Ti2MoAl (P42/mmc, tetragonal) by PET-OMAD-S (machine-learned potential) → mean atomic volume 15.5 Å³ per atom
Au2Ni2SnSb (I4mm, tetragonal) by PBEsol+DMFT → computed E_g 0.00 eV
Mg2GeSiP4 (I-4, tetragonal), using the Mg2SnSiP4 cell parameters by DFT-HSE06 (remark: without LO-TO splitting) → highest optical phonon frequency at Γ 440 cm-1
Na2GeBr2Cl2 (Cmmm, orthorhombic) by DFT-PBEsol → E_f -1.35 eV/atom
In3Al2Bi2 (C2/m, monoclinic) by DFT-PBEsol → avg. NN distance at the Al site (6 neighbors) 2.885 Å
BaMg2N2 (P-3m1, trigonal) by LAK → computed E_g 1.40 eV
4H-silicon carbide (P63mc, hexagonal), under biaxial strain of -0.5% in the (11-20) plane by PET-OMAD-S (machine-learned potential) → mean atomic volume 10.3 Å³ per atom; vs lab value: unstrained SiC (R3m): volume = 10.36 Å³/atom (diffraction)
WIrTiAl (F-43m, cubic) by LDA (VWN) → magnetic moment 0.00 μB per atom
Cs2LiIrBr6 (P-3m1, trigonal) by DFT-HSE06 → m_e* 1.11 m0
Ba2SeH2 (I4/mmm, tetragonal) by DFT-PBEsol → E_f -1.12 eV/atom
KRhTe2 (C2/m, monoclinic) by DFT-PBEsol → ω_max(Γ) of the simulation cell 201.3 cm-1
Cd2AgAlTe4 (I-42m, tetragonal), using the Mg2AgAlTe4 cell parameters by r2SCANh → computed E_g 1.95 eV
B3NP2 (Imm2, orthorhombic) by M11-L → hole effective mass m_h* harmonically averaged over directions 0.294 m0
RbK2LaCl6 (R3, rhombohedral), +3% [0001] uniaxial strain by DFT-PBEsol (remark: without LO-TO splitting) → highest optical phonon frequency at Γ 242 cm-1
Sr4SbTe2Cl (I4/mmm, tetragonal) by r2SCAN+D4 → mean atomic volume 36.1 Å³ per atom
VNb2C2 (R-3m, rhombohedral) by vdW-DF-cx → DOS within ~0.2 eV of E_F 0.444 states/eV per atom